transition-state theory on r2SCAN+rVV10 predicts that the reaction Si-O + H2O → Si-OH + H-O of one molecule with one Si-O bond in Si30C10O55H30 supercell representing OSG (SiCOH) with 1 terminal methyl per 3 Si (at one 1.6 Å bond picked as typical, with the attacked Si bonded to 4 O, and the leaving O to 2 Si at an angle of 145° to the bond) (remark: not checked against measurements; the glass is a bond-switching model; no tunnelling or back reaction) has a log10 of the prefactor in s⁻¹ (including the zero-point term, 900 °C) of 11.4.
binary-encounter-Bethe (BEB) theory on Hartree-Fock orbitals with an ωB97M-V threshold gives gaseous W(vinyl)Cl5 (name: pentachloro(vinyl)tungsten) (remark: not checked against measurements; Hartree-Fock's electronic state may differ from DFT's) a total electron-impact ionization cross section at 12 eV of 0.322 Å², a total electron-impact ionization cross section at 15 eV of 2.47 Å², a total electron-impact ionization cross section at 20 eV of 7.93 Å², a total electron-impact ionization cross section at 30 eV of 15.6 Å², a total electron-impact ionization cross section at 50 eV of 22.0 Å² and a total electron-impact ionization cross section at 70 eV of 23.3 Å².
scalar-relativistic PBE0 gives the isolated neutral Ar–Ni diatomic system (lowest electronic state found, classical scattering by the repulsive part of the potential, by centre-of-mass energy) (remark: not checked against measurements) a momentum-transfer cross section (at 100 eV) of 3.01 Å², a momentum-transfer cross section (at 300 eV) of 1.80 Å², a momentum-transfer cross section (at 1000 eV) of 0.969 Å² and a momentum-transfer cross section (at 3000 eV) of 0.465 Å².
B2GP-PLYP-D3(BJ)//ωB97X-D3(BJ) gives F⁻ loss from gaseous InF3(thf) upon electron attachment to leave InF2(thf) (thf: tetrahydrofuran) (remark: not checked against measurements) a thermochemical threshold energy at 0 K of 1.35 eV.
one-shot HSE06 on r2SCAN+rVV10 orbitals and geometries predicts that a free-standing (111) film of 5 cation layers cut from monoclinic (P21/c) HfO2 (at -3% biaxial strain, bare) (remark: not checked against measurements; the k-mesh can miss a band edge) has an ionisation energy (mean of both faces) of 8.11 eV, an electron affinity (mean of both faces) of 1.97 eV and a theoretical band gap (counting any surface states) of 6.2 eV.
PBE0-D3(BJ) gives gaseous TaF4(NH2) a shortest Ta-F distance (centre to ligand) of 1.857 Å, a longest Ta-F distance (centre to ligand) of 1.877 Å, a Ta-N distance (centre to ligand) of 1.941 Å, an intrinsic atomic orbital charge on the central Ta of 2.13 e and a Bader charge on the central Ta of 3.14 e.
r2SCAN predicts that an In atom (bonded to 6 O; 3.00 Å from the defect) at an O vacancy holding two H (charge +2; as one H on metal and a hydroxyl; the missing O was bonded to 1 In and 2 Zn; nearest metals Zn at 1.9 Å, In at 2.2 Å, Zn at 2.4 Å, In at 3.1 Å and Zn at 3.6 Å) in In-Ga-Zn oxide (amorphous, 2:1:3 metal atomic ratio) (remark: such values missed their lab check, which had only other elements; a learned potential made the glass) has a quadrupole coupling C_Q of ¹¹⁵In of -100 MHz and a field-gradient asymmetry η of 0.50.
PBE0-D3(BJ) predicts that gaseous HfCl3(OSiMe3) has a Hf-Cl distance (centre to ligand) of 2.325 Å, a Hf-O distance (centre to ligand) of 1.871 Å, an intrinsic atomic orbital charge on the central Hf of 1.34 e and a Bader charge on the central Hf of 2.50 e.
r2SCAN predicts that an O atom (bonded to 1 In and 2 Ga at 1.88 to 2.08 Å) in In-Ga-Zn oxide (amorphous, 2:2:1 metal atomic ratio) (defect-free, quenched sample 7) (remark: such values missed their lab check; a learned potential made the glass) has a quadrupole coupling C_Q of ¹⁷O of 3.34 MHz and a field-gradient asymmetry η of 0.16.
r2SCAN+rVV10//rev-vdW-DF2 gives the reaction CH3CH(CH3)C(CH3)CH3* → CH3C(CH3)C(CH3)CH3* + H* on Ru(10-11) (remark: the same calculation in rev-vdW-DF2 missed its lab check) an activation barrier from the adsorbed reactant of 0.01 eV.
HSE06 gives AlN (wurtzite), Ca content 12.5% and Zr content 12.5% of cation sites (stress-free, one quasi-random Al36Ca6Zr6N48 cell) a longitudinal sound speed along c at open circuit of 8.73 km/s.
Experimentally, PtF5 (P21/c) has a volume of 14.00 Å³/atom (293 K, diffraction). rev-vdW-DF2 predicts that PtF5 (P21/c) (remark: open d shells are described poorly without a U) has a volume of 14 Å³/atom.
transition-state theory on HSE06-D3(BJ)//r2SCAN+rVV10 gives the reaction OH* + phenol → OPh* + H2O on a-Al2O3 slab with 7.2 surface OH per nm² (1.11 nm² cell, gas at 10 Pa) (remark: r2SCAN+rVV10 missed its lab check on sticking probabilities; one patch of a glass that a learned potential made; the slab has a lower form) a log10 of the reverse rate constant in s⁻¹ (250 °C) of 11.1 and a log10 of the reaction probability per collision (250 °C) of -1.2.
r2SCAN+rVV10 gives Al0.75Sc0.25N (wurtzite), Mg content 2.08% and Si content 2.08% of cation sites (stress-free, one quasi-random Al34Sc12SiMgN48 cell) (remark: not checked against measurements) a lattice constant a of 3.219 Å and a lattice constant c of 5.008 Å.
r2SCAN-D4//ωB97X-D3(BJ) predicts that the gas-phase dissociation GeMe(CF3) → Ge(CF3) + CH3 (remark: not checked against measurements) has a bond dissociation energy at 0 K of 2.65 eV.
DD-r2SCAN gives the N-vacancy pair (NSi–VSi) in diamond cubic Si (Fd-3m, #227) (in its lowest form at each charge) a transition level above valence band (+1/0) of 0.17 eV, a pressure coefficient of the transition level's height above the valence band (+1/0) of -31 meV/GPa and a pressure coefficient of the transition level's depth below the conduction band (+1/0) of 14 meV/GPa.